DFT results

| crystal | symmetry | system | theory | V/N [Å^3/atom] | experiment |
|---|---|---|---|---|---|
| ordered Rb0.5K0.5Cl | P4/mmm, #123 | - | MS2 | 34.0 | - |
| rhombohedral potassium niobate | - | uniaxially strained by +0.5% along [0001] | PET-OMAD-S (machine-learned potential) | 12.9 | unstrained KNbO3 (P4mm): volume 12.98 Å³/atom (diffraction) |
| antimony thiophosphate | I-4, #82 | - | PBEsol | 23.0 | SbPS4 (P-1): volume 25.58 Å³/atom (293 K, diffraction) |
| ordered Li2Se0.5S0.5 | P4/mmm, #123 | - | PET-OMAD-S (machine-learned potential) | 16.3 | - |
| NaCl-type scandium monosulfide | - | - | PBEsol | 17.0 | volume 17.23 Å³/atom (diffraction) |
| Ba3SrF8 | Pm-3m | - | PBEsol | 18.4 | - |
| zinc-blende boron phosphide | F-43m, #216 | 5 GPa | PBEsol | 11.2 | BP (F-43m) at ambient pressure: volume 11.77 Å³/atom (diffraction) |
| SiGe | P-6m2 | - | MS2 | 21.4 | - |
| NaH | Fm-3m | at 3 GPa | PBE | 12.7 | NaH (Fm-3m) at ambient pressure: volume 14.53 Å³/atom (diffraction) |
| cubic titanium carbide | - | - | PET-OMat-S (machine-learned potential) | 10.2 | volume 10.13 Å³/atom (diffraction) |
| MgBeSe2 | P3m1, #156 | - | PET-MAD-S 1.6 (machine-learned potential) | 21.6 | - |
| Ir3Cu | P-6m2, #187 | - | PBEsol | 13.6 | - |
| Mg3NF3 | Pm-3m, #221 | - | PET-OMAD-S (machine-learned potential) | 10.7 | volume 10.71 Å³/atom (diffraction) |
| ordered Zr0.25Ti0.75O2 | C222, #21 | - | PBE | 12.4 | - |
| lithium antimonide | Fm-3m, #225 | (001) biaxial strain, ε = -0.8% | r²SCAN | 17.3 | unstrained Li3Sb (Fm-3m): volume 17.75 Å³/atom (diffraction) |
| rhombohedral barium titanate | - | - | r²SCAN | 13.0 | volume 12.84 Å³/atom (diffraction) |